At the r²SCANh level, tetragonal K2MnCl5 (P4/mmm) shows a theoretical E_gap of 1.90 eV. According to r²SCAN, Cs2MgI2Cl4 (P4/mmm) has a ρ of 3.21 g cm⁻³, a ΔE vs. competing phases of 21 meV/atom and an E_coh per atom of 2.95 eV/atom. According to r²SCAN, Gd2IrPt3 (R-3m) has a volume per atom of 18.6 Å^3/atom. According to r²SCAN, tetragonal copper(I) ferrite (P4_12_12) has a theoretical E_gap of 1.21 eV. In the lab, CuFeO2 (R-3m) shows a band gap of 1.5 eV (p-type). At the r²SCAN+rVV10 level, trigonal HfVI6 (P-31m) shows a largest local moment of 2.51 μ_B, a spontaneous magnetization of 0.00 T and a min(E_non-FM) − EFM of -35 meV per magnetic atom. According to HSE06, tetragonal Cs2TiI2Br4 (I4/mmm) has a theoretical E_gap of 2.11 eV. When Cs2TiI2Br4 (alloy, Fm-3m) is measured, the optical gap is 1.13 eV (indirect optical onset). At the r²SCAN level, tetragonal Be9Al2P8 (P-4) shows a net magnetization of 0.00 μB/atom. According to r²SCAN+U, triclinic MnV2O5 (P-1) has a largest local moment of 4.07 μ_B, a spontaneous magnetization of 0.84 T and a min(E_non-FM) − EFM of 2 meV per magnetic atom. At the r²SCAN+rVV10 level, monoclinic K2F5 (C2/m) shows a largest local moment of 0.48 μ_B, a spontaneous magnetization of 0.10 T and a min(E_non-FM) − EFM of 0.0 meV per magnetic atom. According to r²SCAN+U, Cr2VMoO8 (Cm) has a ρ of 5.07 g cm⁻³ and a ΔE vs. competing phases of 38 meV/atom. At the r²SCAN level, trigonal CrV3AsSe3 (P3m1) shows an enthalpy of formation of -0.86 eV/atom. According to r²SCAN, rhombohedral Ce2GdAs2 (R-3m) has a volume per atom of 29.7 Å^3/atom. At the r²SCAN level, Ca5Cu2S4 (R-3m) shows an enthalpy of formation of -1.77 eV/atom. At the r²SCAN level, CuCl2 (I-42d) shows a net magnetization of 0.00 μB/atom. At the r²SCAN level, monoclinic V3Sn2Se2 (C2) shows an enthalpy of formation of -0.41 eV/atom. At the r²SCAN+rVV10 level, orthorhombic Ca2MoCl6 (Pmm2) shows a largest local moment of 0.71 μ_B and a spontaneous magnetization of 0.00 T.